We ran DFT-PBEsol on PtSi2 in Pnnm (remark: without LO-TO splitting) and found that its highest zone-center phonon frequency is 444 cm-1.
We ran r2SCAN+SOC on Mo2Ti2CN in Imm2 and found that its volume is 12.5 Å³/atom.
When CdAg2SiSe4 in I-42m (-1% [001] uniaxial strain) is calculated with DFT-r2SCAN, the lowest optical phonon at the zone centre (negative if imaginary) is 26.51 cm⁻¹.
When argutite (GeO2) (+0.8% [110] uniaxial strain) is calculated with DFT-r2SCAN, the volume is 9.4 Å³/atom. When unstrained GeO2 (P42/mnm) is measured, the volume is 9.23 Å³/atom (diffraction).